DFT (LDA) run on orthorhombic Ni1 Sn1 (No. 62) (remark: without LO-TO splitting) finished: ω_max(Γ) = 227 cm-1
MACE-MPA-0 (machine-learned potential) run on LaScSi2O7 (C2) (remark: without LO-TO splitting) finished: ω_max(Γ) = 940 cm-1
SevenNet-l3i5+D3(BJ) (machine-learned potential) run on chalcopyrite CdSnAs2 (remark: without LO-TO splitting) finished: ω_max(Γ) = 209 cm-1
PET-OMAD-S (machine-learned potential) run on Cs2InBiF6 (Fm-3m) (remark: without LO-TO splitting) finished: ω_max(Γ) = 422 cm-1
DFT-PBEsol run on orthorhombic Li2 O3 Si1 (No. 36) (remark: without LO-TO splitting) finished: ω_max(Γ) = 1013 cm-1
PBE+D3(BJ) run on hexagonal Cu2 Li1 (No. 191) (remark: without LO-TO splitting) finished: ω_max(Γ) = 364 cm-1
Stillinger-Weber (force field) run on Cd1 Te1, +3.6% [001] uniaxial strain, lateral dimensions fixed (remark: without LO-TO splitting) finished: ω_max(Γ) = 165 cm-1; vs observed: unstrained Cd1 Te1 (F-43m): highest zone-centre phonon = 141 cm⁻¹ (Raman scattering)
DFT-PBEsol run on TiNi austenite (remark: without LO-TO splitting) finished: ω_max(Γ) = 212 cm-1
PET-MAD-S 1.6 (machine-learned potential) run on monoclinic C1 Hf1 N6 Zr6 (No. 8) (remark: without LO-TO splitting) finished: ω_max(Γ) = 570 cm-1
PET-OMAD-S+D3(BJ) (machine-learned potential) run on monoclinic Cd3 S1 Se1 Te1 (No. 8) (remark: without LO-TO splitting) finished: ω_max(Γ) = 289 cm-1
DFT-PBE run on rhombohedral ordered Mg0.5Zn0.5O (No. 166), (0001) in-plane biaxial strain of -2.4%, no out-of-plane cell relaxation (remark: without LO-TO splitting) finished: ω_max(Γ) = 554 cm-1
PET-MAD-S 1.6 (machine-learned potential) run on cubic ordered Sc0.25In0.75N (No. 221), +2.4% strain applied along the [111] axis (remark: without LO-TO splitting) finished: ω_max(Γ) = 492 cm-1